α-SnS [Pnma], (100) surface
functional: r²SCAN+rVV10
ionization potential: 4.61 eV
lab value: ionisation energy = 4.71 eV (single crystal, (100) face, XPS valence band edge and secondary electron cutoff)

Sc4Hf5Ge8Se24 [Cm]
functional: r²SCAN+D4
formation energy from the elements: -1.11 eV per atom

Al2S3 (01-12) [R-3c]
functional: DFT (r2SCAN)
ionisation potential from a semi-local functional: 6.47 eV
E_vac − E_CBM (semilocal DFT): 3.59 eV

LiYTe2 [R-3m]
functional: DFT (r2SCAN)
shear modulus: 21 GPa
Young's modulus E: 51 GPa